Calculations on C8H9FN2O3 (P-1, #2) with rVV10 yield an enthalpy of formation of -0.48 eV atom⁻¹.

Calculations on low cristobalite (silicon(IV) oxide) with CHGNet 0.3.0 (machine-learned potential) yield a volume of 15.5 Å³ per atom. Measurements on it find a volume of 14.36 Å³/atom (301 K, diffraction).

With MACE-MPA-0 (machine-learned potential), we obtain for Ag5Au2 (I4/mmm) an enthalpy of formation of -0.02 eV atom⁻¹.

With PET-OMat-S (machine-learned potential), we obtain for Ta4RuCo4Ni (P4/mmm, #123) a G_Hill of 58.79 GPa, a VRH Young's modulus of 161.2 GPa, an elastic tensor component C11 of 249.7 GPa, an elastic tensor component C12 of 194.3 GPa, an elastic tensor component C13 of 176.9 GPa and an elastic tensor component C33 of 276.8 GPa.